Calculated properties

Bi1 O6 Sr2 Ta1 (Pmm2, No. 25), under an applied pressure of 4 GPa; DFT (PBEsol); volume 15.7 Å³ per atom
Al7 P3 Sb4 (R3m, No. 160); DFT (PBEsol) (remark: doubtful); electron effective mass 0.37 electron masses
Ba2ZrTiO6 (P4/mmm); DFT (PBEsol) (remark: doubtful); hole mass (harmonic mean over directions) 1.218 m_e
marcasite FeS2 (Pnnm), +1% biaxial strain in the (001) plane; DFT-LDA; volume 13.0 Å³ per atom; vs experiment: unstrained FeS2 (Pnnm): volume 13.61 Å³/atom (diffraction)
Rb4Au7Sn2 (R-3m), -0.75% uniaxial strain along [0001]; DFT (PBEsol); density of states within about 0.4 eV of the Fermi level 0.255 states/eV per atom; energy relative to the unstrained cell 0.263 meV/atom; uniaxial stress, positive in tension -0.328 GPa
Ni3 Pd1 (P4/mmm, No. 123), ε = -3.6% along [110], all other strain components zero; AM05; density of states within about 0.2 eV of the Fermi level 1.758 states/eV per atom; spin polarisation near the Fermi level -77.32 %; largest spin moment on one atom 0.685 μB
rock-salt ZnO (Fm-3m), +2% biaxial strain in the (111) plane; DFT (PBE); static dielectric constant 37.5; vs experiment: ZnO (wurtzite, P63mc): static permittivity 8.2 (clamped (constant strain), infrared reflectivity)
NaVAs2O7 (C2); PBE+U; largest spin moment on one atom 1.880 μB